formula & symmetry & system & measured & method & remark & result \\
\hline
PbGeTeO6 & P312 & - & - & GGA-PBEsol & - & volume 14 Å³/atom \\
SiO2 & P21/c & -2.25% biaxial strain in the (100) plane & unstrained SiO2 (P3221): optical gap 9.65 eV (low-loss EELS onset) & HSE & - & computed band gap 7.4 eV \\
Ru2Si3 (ruthenium silicide) & P-3m1 & - & Ru2Si3 (P-4c2): volume 13.47 Å³/atom (diffraction) & GGA-PBEsol & - & volume 14 Å³/atom \\
Sr-In-Ga compound Sr2In6Ga & P-3m1 & - & - & r²SCAN+SOC & - & formation energy -0.4 eV/atom \\
C16H22N2O4S & P1 & at 2 GPa & - & HLE17 & - & mean electron effective mass 1.30 m_e \\
Sn4GeSi3 & Cm & under biaxial strain of +1.6% in the (001) plane, other dimensions fixed & - & r²SCAN & - & density of states within about 0.2 eV of the Fermi level 0.037 states/eV per atom; energy relative to the unstrained cell 5.801 meV/atom; mean in-plane stress, positive in tension 2.127 GPa \\
Mo-Ir-Co compound MoIr2Co & Ama2 & - & - & r²SCAN & - & formation energy -0.2 eV/atom \\
Mg5S2SeTe2 & C2/m & - & - & HSE & - & computed smallest direct gap 1.585 eV \\
Hg3AsCl3 & Pm & - & - & optB88-vdW & - & volume 30 Å³/atom \\
Fe-Pt-Pd compound Fe3Pt2Pd5 & P4/mmm & - & - & optPBE-vdW & - & net magnetic moment 1.1 μB/atom \\
Ti-Nb-Al compound TiNbAl6 & Cmme & external pressure of 4 GPa & - & r²SCAN & - & density of states within about 0.4 eV of the Fermi level 0.282 states/eV per atom \\
PbLa2ZrO6 & R32 & - & - & r²SCAN+rVV10 & - & formation energy -2.9 eV/atom \\
HgCN2 & P21/c & external pressure of 2 GPa & - & optB88-vdW & - & hole mass (harmonic mean over directions) 1.082 m_e \\
Mg2Pt3Si & R-3m & - & - & HSE & doubtful: it includes the strain energy of another functional's geometry & formation energy -1.0 eV/atom \\
Nb-Mo-Ru compound Nb3Mo2Ru & Cmmm & - & - & r²SCAN & - & volume 16 Å³/atom \\
MnSn2Se3S3 & Cm & - & - & rVV10 & - & lowest optical phonon at the zone centre (negative if imaginary) 45.29 cm⁻¹ \\